First-principles data

With DFT (PBEsol), we obtain for wurtzite CdTe(11-20) surface (d_slab = 6.9 Å) an electron affinity of 3.63 eV. Measurements on CdTe (cubic, F-43m) find an electron affinity of 4.28 eV.

With DFT (PBE), we obtain for a neutral interstitial hydrogen atom (H_i) in ordered W0.75Mo0.25Si2 [C2/m, No. 12] (36-atom cell, chemical potentials of the pure elements) a defect formation energy of 1.41 eV.

With HSE06@PBE, we obtain for a 2D form of ordered Sn0.5Ge0.5Sb2Te4 [C2/m, No. 12] (2-layer stack) an electron affinity of 4.07 eV.

With rSCAN, we obtain for ordered Na0.5Li0.5MgVO4 [Amm2, No. 38] (remark: doubtful: it includes the strain energy of another functional's geometry) an energy of mixing from LiMgVO4 and NaMgVO4 in the Cmcm structure of 15.97 meV/atom.

With DFT (PBEsol), we obtain for the (010) facet of rubidium silver hafnium telluride (RbAgHfTe3) [P21/m, No. 11] (d_slab = 8.3 Å) an electron affinity of 3.51 eV.

Calculations on ordered Ga0.5In0.5ScO3 [R3, No. 146] with optB88-vdW yield an energy of formation of -2.98 eV/atom.

Calculations on gallium incorporated on the tin sublattice (Ga_Sn) (site 2 of 3) in ordered Sn0.375Si0.625 [Amm2, No. 38] (1 out of 12) with DFT (PBE) (remark: doubtful: it includes the strain energy of another functional's geometry) yield a substitution energy of -0.53 eV.

With r²SCAN+D3(BJ), we obtain for S [Pm-3m, No. 221] a volume of 16.7 Å³/atom. When S (Fddd) is measured, the volume is 25.52 Å³/atom (diffraction).